PbFI, nanosheet, strained -0.75% along both in-plane axes / r²SCAN / E_vac − E_CBM 4.1 eV
Cd₂LiGe [F4̄3m, No. 216], at a pressure of 1.5 GPa / r²SCAN / DOS near EF (about ±0.2 eV) 0.348 states/eV per atom / Fermi-surface average of vF 9.994 10⁵ m/s
MnFe₆Ni [P4/mmm, No. 123] / MACE-MPA-0 (machine-learned potential) / modulus of rigidity (Hill average) 73.23 GPa / VRH Young's modulus 190.7 GPa / c11 294.6 GPa / c12 51.78 GPa / c13 140.3 GPa / c33 190.8 GPa
nickel (Ni) [Fm3̄m, No. 225], biaxial ε∥ = +0.75%, (001) plane / MEAM (force field) / atomic volume 11 Å³/atom; vs observed: unstrained Ni (Fm-3m): volume 10.94 Å³/atom (293 K, diffraction)
rock-salt ZrN [Fm-3m], +3% biaxial strain in the (001) plane / PBE (remark: without LO-TO splitting) / highest phonon wavenumber at q = 0 (without LO–TO splitting) 498 cm⁻¹
pyrite-type palladium diarsenide / PBE / wavenumber of the lowest-lying optical phonon at the Brillouin zone centre (negative if imaginary) 86.72 cm⁻¹
Mn₂NiAuSb₂ [R3m, No. 160] / PBE / DOS near EF (about ±0.2 eV) 0.244 states/eV per atom / DOS spin polarization near EF 47.00 % / largest local spin magnetic moment μ_spin 4.048 μB
La₄Al₃FeO₁₂ [Im3̄m, No. 229], biaxial ε∥ = +1.2%, (001) plane / LDA / net magnetization 0.2 Bohr magnetons per atom
C, sheet, +0.8% biaxial strain in its plane / r²SCAN (remark: without LO-TO splitting) / highest phonon wavenumber at q = 0 (without LO–TO splitting) 1551 cm⁻¹
ordered Hf₀.₂₅Zr₀.₂₅Ti₀.₅O₂ [Pmm2, No. 25] / PBE (remark: doubtful: it includes the strain energy of another functional's geometry) / enthalpy of formation -3.2 eV per atom
ordered Ba₀.₅Sr₀.₅Hf₀.₅Zr₀.₅O₃ [P4/nmm, No. 129], +1.5% [001]/[110] shear strain / PBEsol (remark: doubtful) / hole effective mass (harmonic mean over directions) 1.196 mₑ
Pb₂CGe [P4̄m2, No. 115] / PET-OMat-S (machine-learned potential) / atomic volume 26 Å³/atom
BaAlBO₃F₂ [P6̄2c, No. 190] / PBE+D3(BJ) / calculated minimum vertical band gap 6.345 eV; vs observed: optical gap 7.52 eV (UV absorption edge)
Fe₂Pt₃ [R3̄m, No. 166], ferromagnetic (112̄0) planes stacked antiferromagnetically / PBEsol / net magnetization 0.0 Bohr magnetons per atom
ZrSiC₂ [Cm, No. 8], at a pressure of 6 GPa / HSE06@PBE / calculated electronic band gap 0.8 eV
NbPBr [P-6m2] / PBE+D3(BJ) (remark: doubtful) / DOS near EF (about ±0.2 eV) 0.398 states/eV per atom